Formula, Space group, Case, Theory, Remark, Result, measured
orthorhombic Zr3Pb2SrO9, Amm2, -, MACE-MPA-0 (machine-learned potential), -, V/N 15.1 Å³ per atom, -
orthorhombic AgSb2Au, Cmmm, -, DFT (LDA), -, longest center-to-vertex distance in the Au coordination polyhedron 3.215 Å, -
MgZnO2, Cm, at 3 GPa, DFT-PBEsol, -, m_e* 0.27 m_e, -
trigonal iridium ditelluride, -, -, DFT (LDA), -, min. optical phonon freq. at Γ (imag. as negative) 125.0 cm-1, -
AlCu, P-6m2, +1% uniaxial strain along [1-100], DFT-PBE, without LO-TO splitting, highest phonon wavenumber at q = 0 (without LO–TO splitting) 301 cm-1, -
trigonal Nb2ZrHf3N6, P3m1, -, PET-MAD-S 1.6 (machine-learned potential), -, V/N 11.5 Å³ per atom, -
Mg2Cu, P6222, +1% uniaxial strain along [1-100], EAM (force field), doubtful: it relaxed to a cell whose proportions differ from the given one's by over 8%, V/N 19.7 Å³ per atom, unstrained Mg2Cu (Fddd): volume = 18.22 Å³/atom (diffraction)
orthorhombic CoCaSO, Cmcm, -, DFT-PBE, -, calculated energy gap 0.00 eV, -
tetragonal Al2PSb, P-4m2, uniaxial strain ε = -1.2% along [100], PET-OMat-S (machine-learned potential), -, ΔE vs. the undeformed cell 1.011 meV atom⁻¹; uniaxial normal stress (compression negative) -1.103 GPa, -
Ga3PNSb, Cm, -, MACE-MPA-0 (machine-learned potential), -, incompressibility 59 GPa, -
Ba2LaSbO6, R-3, +2% biaxial strain in the (0001) plane, DFT-PBE, -, min. optical phonon freq. at Γ (imag. as negative) 66.22 cm-1, -
monoclinic Ti3ZrSi3Ge, Pm, biaxially strained by +2.4% in the (001) plane, DFT-r2SCAN, -, V/N 16.3 Å³ per atom, -
trigonal Cd4SSeTe2, P3m1, -, MACE-MPA-0 (machine-learned potential), -, V/N 32.5 Å³ per atom, -
cubic ruthenium monosilicide, Fm-3m, -, DFT-PBEsol, doubtful, density of electronic states g(E) within roughly 0.2 eV on either side of the Fermi level 0.254 states/eV per atom; mean magnitude of the group velocity on the Fermi surface 2.979 10⁵ m/s, -
rhombohedral sodium indate, R-3m, at p = 20 GPa, HSE06@PBE, -, calculated smallest direct gap 4.241 eV, NaInO2 (R-3m) at ambient pressure: band gap = 3.9 eV (powder)
HfVSi2, Pmmm, -, DFT-r2SCAN, -, "speed of sound (shear waves, polycrystal) 2.866 km s⁻¹; θ_D from elastic constants 386.4 K", -